Calculated properties

| formula | symmetry | system | theory | remark | result | observed |
|---|---|---|---|---|---|---|
| tetragonal V2O2Se | I4_1md | P = 4.5 GPa | WC | - | net magnetic moment μ 0.00 μB/atom | - |
| tetragonal La3FeAl2O9 | P4/mmm | - | DFT-PBEsol | - | near-Fermi-level density of states (DOS, window half-width ≈ 0.4 eV) 0.186 states/eV per atom; spin polarization near EF -58.66 %; maximum site-projected spin moment 2.220 μ_B | - |
| rhombohedral Ga2TeSe | R3m | - | DFT (LDA) | - | calculated minimum direct band gap 0.245 eV | GaTe0.5Se0.5 (alloy, monoclinic, C2/m): band gap 1.8 eV (nanostructure, photoluminescence) |
| orthorhombic SrGa2Se4 | Cccm | biaxially strained by +1.2% in the (010) plane | DFT (LDA) | - | CBM effective mass 0.35 mₑ | - |
| hexagonal LiCu3In2 | P-6m2 | - | MACE-MPA-0 (machine-learned potential) | - | heat of formation 0.06 eV per atom | - |
| tetragonal ScP2S4I | P4/mmm | P = 6 GPa | AM05 | - | near-Fermi-level density of states (DOS, window half-width ≈ 0.2 eV) 0.265 states/eV per atom | - |
| TiPtSi2 | Pmma | - | PET-OMat-S (machine-learned potential) | doubtful: it relaxed to a cell whose proportions differ from the given one's by over 8% | V/N 14.3 Å3/atom | - |
| monoclinic ScAl2B5P8 | Cm | - | DFT-PBEsol | - | heat of formation -0.20 eV per atom | - |
| hexagonal TaSe2 | P6_3/mmc | - | PBE+D3(BJ) | - | lowest zone-center optical phonon frequency (negative if imaginary) 27.50 cm⁻¹ | - |
| rhombohedral Sc5Al2N7 | R-3m | -1% [0001] uniaxial strain | DFT-PBE | - | strain energy 1.489 meV/atom; σ (uniaxial, tension positive) -4.281 GPa | - |
| monoclinic GaSc2BN4 | Pm | - | HSEsol | - | calculated VBM–CBM gap 3.03 eV | - |
| hexagonal HfZrCN | P-6m2 | -3% equibiaxial strain in (0001), other strain components zero | AM05 | - | electronic density of states at the Fermi level N(EF) 0.239 states/eV per atom; strain energy 45.89 meV/atom; average in-plane stress (tensile positive) -21.39 GPa | - |
| orthorhombic MnFe3Pt2Pd2 | Pmmm | - | PET-OMat-S (machine-learned potential) | - | incompressibility 120 GPa | - |
| LiBiCl4 | - | sheet | RPBE+D3 | - | ionization potential 7.50 eV | - |
| Hg4SeTe2S | Aem2 | -1.5% biaxial strain in the (001) plane | SevenNet-0 (machine-learned potential) | - | strain energy 1.029 meV/atom; average in-plane stress (tensile positive) -0.342 GPa | - |
| orthorhombic Li3PSeS3 | Amm2 | - | DFT (LDA) | doubtful: it includes the strain energy of another functional's geometry | heat of formation -0.98 eV per atom | - |
| rhombohedral Cr7PtO12 | R-3 | - | DFT-r2SCAN | - | net magnetic moment μ 1.00 μB/atom | - |
| monoclinic AgCu5Sn2 | Pm | biaxially strained by -2% in the (010) plane | DFT-PBEsol | - | unit-cell parameter a 4.772 Å; lattice constant b 4.450 Å; c-axis lattice parameter 5.422 Å; D_calc 9.563 g/cm³; average distance from each atom to its closest neighbor 2.618 Å; shortest bond length from Ag to its first coordination sphere 2.645 Å | - |
| hexagonal Y5AlN6 | P-6m2 | - | DFT-HSE06 | - | calculated VBM–CBM gap 1.94 eV | - |
| orthorhombic Sr6SiGeO2 | Pmma | biaxially strained by +2.4% in the (001) plane | rVV10 | - | calculated VBM–CBM gap 0.18 eV | - |
| trigonal Ga3P2As | P3m1 | keeping the In3P2As lattice | GFN1-xTB (tight binding) | without LO-TO splitting | highest-frequency Γ mode without LO–TO splitting 260 cm⁻¹ | - |
| orthorhombic LaYPt4Si4 | Cmmm | -1% [100] uniaxial strain | DFT-r2SCAN | - | V/N 18.2 Å3/atom | - |
| rhombohedral IrCu6Al | R-3m | - | DFT-r2SCAN | - | unit-cell parameter a 4.092 Å; c-axis lattice parameter 20.21 Å; D_calc 10.21 g/cm³; average distance from each atom to its closest neighbor 2.484 Å; shortest bond length from Ir to its first coordination sphere 2.530 Å; maximum first-shell Ir–neighbour separation r_max 2.880 Å | - |
| monoclinic Ag2CoSn | Pm | magnetic ordering: ferromagnetic | WC | - | net magnetic moment μ 0.35 μB/atom | - |
| trigonal Ru2NiGe2Si | P3m1 | - | MACE-MPA-0 (machine-learned potential) | - | c44 12.00 GPa; Voigt-Reuss-Hill Poisson ratio ν_VRH 0.475; longitudinal acoustic velocity (polycrystalline average) 4.863 km/s; S-wave velocity of the polycrystalline material 1.062 km/s; ΘD (elastic) 152.9 K | - |
| monoclinic CuScI3Br | Cm | - | PBE+D3(BJ) | doubtful | CBM effective mass 1.00 mₑ | - |
| monoclinic ZnGa2S2Se2 | C2 | - | DFT-PBE | - | harmonic mean of the directional hole effective masses 0.337 mₑ | - |
| wurtzite BN | - | biaxially strained by +1% in the (10-10) plane | DFT-PBE | - | c-axis lattice parameter 4.267 Å; D_calc 3.391 g/cm³; average distance from each atom to its closest neighbor 1.567 Å; shortest bond length from N to its first coordination sphere 1.567 Å; maximum first-shell N–neighbour separation r_max 1.599 Å; perpendicular strain ε⊥ along the (10-10) normal -0.198 % | unstrained BN (w-BN, P63mc): a = 2.55, c = 4.213 Å (298 K, X-ray structural analysis); unstrained BN (wurtzite, P63mc): density 3.48 g/cm³ (300 K) |
| cubic In4Sb3N | P-43m | - | AM05 | - | calculated VBM–CBM gap 0.00 eV | - |
| orthorhombic SnTiO3 | Amm2 | P = 5 GPa | DFT-r2SCAN | - | CBM effective mass 0.96 mₑ | - |
| tetragonal Ca2AlTaO6 | I4/m | P = 4 GPa | DFT (LDA) | - | CBM effective mass 1.25 mₑ | - |
| Ni2Y | Fd-3m | - | PET-OMat-S (machine-learned potential) | - | longitudinal acoustic velocity (polycrystalline average) 4.904 km/s; S-wave velocity of the polycrystalline material 2.509 km/s; ΘD (elastic) 337.0 K | Ni2Y (F-43m): Debye temperature 295 K (polycrystal, calorimetric, Cp/T against T² below 4 K) |